Computed values

According to r2SCAN+rVV10, Cu₂SnSeTe₂ (Cmc2₁) has a volume of 26.4 Å³ per atom.
According to r²SCAN, In₃AlGa₂P₆ (C2/m) has a volume of 18.6 Å³ per atom.
According to PET-MAD-S 1.6 (machine-learned potential), ordered GeSe₀.₂₅Te₀.₇₅ (Cmmm) has a volume of 25.6 Å³ per atom.
At the r²SCAN level, TaFePtPd (I4̄m2) shows a volume of 14.8 Å³ per atom.
At the r2SCAN+D3(BJ) level, PdNO₂Br₆ (Cmmm) (at 1.5 GPa) shows a volume of 23.8 Å³ per atom.
According to HSE, CdNbPd₂ (P4/mmm) has a volume of 16.5 Å³ per atom.
At the PET-OMat-S (machine-learned potential) level, SnSi₄Ge₂C (Cm) (-3% biaxial strain in the (001) plane) shows a volume of 18.8 Å³ per atom.
According to PET-OMAD-S+D3(BJ) (machine-learned potential), CdMgSTe (Pmm2) has a volume of 27.3 Å³ per atom.
According to BEEF-vdW, Cr₃WCu₄Al₄ (I4mm) has a volume of 13.2 Å³ per atom.
According to PET-OMat-S (machine-learned potential), TiTa₂W₃ (P3̄m1) has a volume of 16.8 Å³ per atom.
At the TPSS level, HfRuRhGa (F4̄3m) shows a volume of 15.1 Å³ per atom.
According to HSE, zircon ScVO₄ (at 8 GPa) has a volume of 11.2 Å³ per atom. Experimentally, ScVO4 (I41/amd) at ambient pressure has a volume of 11.72 Å³/atom (diffraction).
At the HSE level, TaNiSi (F4̄3m) (+2% biaxial strain in the (001) plane) shows a volume of 15.1 Å³ per atom.
According to HSE, BaSrN₂Cl (P1̄) has a volume of 21.8 Å³ per atom.
According to HISS, Hf₄SnPN₂ (P6̄m2) has a volume of 15.5 Å³ per atom.
At the MACE-MPA-0 (machine-learned potential) level, NaMnSe2 (I-4m2) shows a volume of 24.0 Å³ per atom.